Calculated properties

When YGaSb2 [C2221] is calculated with PBEsol, the ΔE_f is -0.65 eV/atom.
We ran PET-OMat-S (machine-learned potential) on Cd5ZnS5Se [P31m] (remark: without LO-TO splitting) and found that its top zone-centre optical mode is 283 cm⁻¹.
We ran PBE on InGa3N4 [P-4m2] (remark: doubtful: it includes the strain energy of another functional's geometry) and found that its ΔE_f is -0.28 eV/atom.
When Sc2AlN3 [I4/mmm] is calculated with PET-MAD-S 1.6 (machine-learned potential), the C44 is 197.7 GPa.
We ran rigid-ion Morse (force field) on GeSiO4 [P21] (uniaxial strain ε = -1.5% along [100]) and found that its volume is 17.6 Å3/atom.
When AuSbV2O7 [C2] is calculated with WC (remark: doubtful: it includes the strain energy of another functional's geometry), the ΔE_f is -1.73 eV/atom.
We ran HSEsol on half-Heusler HfPtGe [F-43m] and found that its computed E_g is 1.55 eV.
We ran LDA on GaAl3As4 [Cm] (sheared by +1.5% between the [001] and [010] axes) and found that its directionally averaged hole effective mass (harmonic mean) is 0.230 m_e, its strain energy is 0.652 meV atom⁻¹ and its τ_shear is 0.621 GPa.
When tetragonal PbTiO3 [P4mm] is calculated with PW91, the computed E_g is 1.93 eV.
When Cs3AuSe [P63/mmc] is calculated with PBEsol, the ΔE_f is -0.53 eV/atom.
When BaPd2P2 [P4/mmm] is calculated with rev-vdW-DF2, the volume is 20.8 Å3/atom.
When Heusler LiAg2In [Fm-3m] is calculated with PBE+D3(BJ), the bulk modulus B is 74 GPa.
When Sr2SBr2 [Ibam] is calculated with HSE06@PBE, the computed minimum direct band gap is 4.039 eV.
Experimentally, unstrained NaMgBO3 (C2/c) has a volume of 10.02 Å³/atom (295 K, diffraction). When NaMgBO3 [C2/c] (+0.5% uniaxial strain along [100]) is calculated with PBEsol, the volume is 10.1 Å3/atom.
We ran SevenNet-0 (machine-learned potential) on Ca2Cu3O4Cl2 [I4/mmm] and found that its minimum optical phonon frequency ω_min at the Γ point (imaginary modes negative) is 86.92 cm⁻¹.
We ran PBE on WMo [Cmmm] (biaxially strained by +1% in the (010) plane) (remark: without LO-TO splitting) and found that its top zone-centre optical mode is 235 cm⁻¹.
When Cu2CdSnO4 [C2/m] is calculated with MACE-MPA-0 (machine-learned potential), the volume is 14.7 Å3/atom.
We ran r2SCAN on K2RbBiCl6 [Fm-3m] and found that its ΔE_f is -1.72 eV/atom.
We ran HSE06@PBE on SrBaZr2O6 [P4/mmm] and found that its computed E_g is 5.14 eV.
When Ti2CSi [R-3m] is calculated with optB86b-vdW, the average DOS within approximately ±0.2 eV of the Fermi level is 0.464 states/eV per atom and the average Fermi velocity is 4.058 10⁵ m/s.
We ran PBEsol on LuYO3 [P3m1] (remark: without LO-TO splitting) and found that its top zone-centre optical mode is 520 cm⁻¹.
When a free-standing 2D crystal of CaH2O2 (strained -3% along both in-plane axes) is calculated with PBE, the computed minimum direct band gap is 3.680 eV.
We ran SevenNet-0 (machine-learned potential) on Sc4LiPb [P-6m2] and found that its polycrystalline shear modulus in the Voigt-Reuss-Hill approximation is 8.30 GPa, its VRH Young's modulus is 23.71 GPa, its C11 is 72.56 GPa, its C12 is 66.73 GPa, its C13 is 29.30 GPa and its C33 is 98.88 GPa.
In the lab, AuZn (Pm-3m) shows a C11 of 147.4 GPa (single crystal, experiment), a C12 of 133.9 GPa (single crystal, experiment) and a C44 of 66.6 GPa (single crystal, 0 K, resonant ultrasound spectroscopy). When CsCl-type AuZn is calculated with r2SCAN, the average DOS within approximately ±0.2 eV of the Fermi level is 0.226 states/eV per atom, the polycrystalline shear modulus in the Voigt-Reuss-Hill approximation is 24.33 GPa, the VRH Young's modulus is 68.88 GPa, the C11 is 145.4 GPa, the C12 is 131.2 GPa and the C44 is 51.79 GPa.
We ran r2SCAN on TaSiC2 [P3m1] (remark: without LO-TO splitting) and found that its top zone-centre optical mode is 798 cm⁻¹.
We ran PBEsol on LiAgCO3 [P1] (P1-ordered, unlike-pair fraction 67%) and found that its volume is 11.9 Å3/atom.
When NiAl [P-6m2] (on the lattice of AgAl) is calculated with PBE, the average DOS within approximately ±0.2 eV of the Fermi level is 0.691 states/eV per atom, the average Fermi velocity is 4.196 10⁵ m/s, the maximum atom-resolved spin moment is 0.000 Bohr magnetons, the orientationally averaged unscreened plasma frequency is 4.988 eV, the Drude ħω_p (ab-plane component) is 4.091 eV and the Drude ħω_p (c-axis component) is 6.417 eV.
We ran revTPSS on Mg14ZnSn [Amm2] and found that its average DOS within approximately ±0.4 eV of the Fermi level is 0.392 states/eV per atom.
We ran rVV10 on TiTaSe2Te2 [P-6m2] and found that its volume is 25.6 Å3/atom.
When Ag2TaNbO6 [R-3] is calculated with MS2, the volume is 12.2 Å3/atom.
We ran PBE on InAl2P3 [P3m1] (external pressure of 6 GPa) and found that its minimum optical phonon frequency ω_min at the Γ point (imaginary modes negative) is 56.21 cm⁻¹ and its orientationally averaged electronic relative permittivity ε_r,∞ is 8.696.
When Pb2MgS2Se [P-3m1] (under biaxial strain of +3% in the (0001) plane, other dimensions fixed) is calculated with PBEsol, the minimum optical phonon frequency ω_min at the Γ point (imaginary modes negative) is 44.40 cm⁻¹.